formula	symmetry	system	functional	remark	atomic volume [Å³/atom]	expt.
Pt6ZnSb	P4/mmm	-1.2% biaxial strain in the (001) plane	PET-OMat-S (machine-learned potential)	-	16	-
Ru2AgCu3	Amm2	+1.5% uniaxial strain along [001]	r2SCAN+SOC	-	13	-
rhombohedral Cd3Hg2Te5	R3m	+1% (11-20) biaxial strain	PET-OMAD-S (machine-learned potential)	-	35	-
monoclinic AlCl6Co	C2/m	-	optB88-vdW	-	21	-
Cu3AgIn5	I-4m2	-	PBEsol	-	20	-
CaAgBi	P63mc	at 4 GPa	PET-OMat-S (machine-learned potential)	-	25	-
monoclinic Ca4SeSr2Te5	C2/m	uniaxial strain ∥ [010]: +1%	PET-OMat-S (machine-learned potential)	-	34	-
orthorhombic Ag4Hg	Immm	-	r²SCAN	-	18	-
monoclinic Ag6InNi3Sb	Cm	uniaxial strain ∥ [010]: -1%	HSE06	-	16	-
rhombohedral C3Ga4	R-3m	-	PBEsol	-	12	-
monoclinic GePtTa	P2_1/m	-	HISS+SOC	-	16	-
spinel CuInS4Sn	Imma	-	PBEsol	-	20	-
tetragonal Pd3Sc2Y	P4/mmm	-0.8% (001) biaxial strain	PBEsol	-	18	-
MgZnO2	P3m1	+3% uniaxial strain along [11-20]	LDA+U	-	11	-
monoclinic LiNaRu2Se6	C2	-	r²SCAN	-	21	-
orthorhombic MnV11	Immm	-	r²SCAN	-	13	-
monoclinic AlCu2InO4	P2/m	+0.5% (100) biaxial strain	PBEsol	-	12	-
trigonal MoO6SrTe	P312	-	HSE06	-	15	-
tetragonal Ga2Hf3	P4/mbm	+2% (001) biaxial strain	r²SCAN	-	19	-
W3NbSi8	Cmmm	-	MACE-MPA-0 (machine-learned potential)	-	14	-
L12-ordered CrPt3	-	-	rSCAN	-	15	volume 14.52 Å³/atom (diffraction)
monoclinic Al2BCu4InS8	C2	+0.5% (001) biaxial strain	r²SCAN	-	18	-
monoclinic HgMg2S4Zn	Cm	+1.5% (010) biaxial strain	PET-OMat-S (machine-learned potential)	-	24	-
trigonal Hf2NbSe2Te4	P3m1	-	r2SCAN+D3(BJ)	-	27	-
rhombohedral Al4AsN2P	R3m	+3.6% (11-20) biaxial strain	PBEsol	-	16	-
tetragonal Ni2RhW	I4/mmm	-	PET-OMat-S (machine-learned potential)	-	13	-
Pd4ZnAg2	Immm	-	PBEsol	-	15	-
orthorhombic Bi2Fr9Sb	Immm	-1.5% (010) biaxial strain	PBEsol	-	51	-
orthorhombic Ca2Co2Cu	Immm	-	r²SCAN	doubtful: the cell isn't fully relaxed	19	-
anatase TiO2	I41/amd	-1% uniaxial strain along [100]	HSE06	-	11	unstrained TiO2 (I41/amd): volume 11.17 Å³/atom (diffraction)
MgSc2Ir	P4/mmm	-	vdW-DF-C09	-	20	-
hexagonal AgAlTi	P6_3/mmc	-	HSE06	-	17	-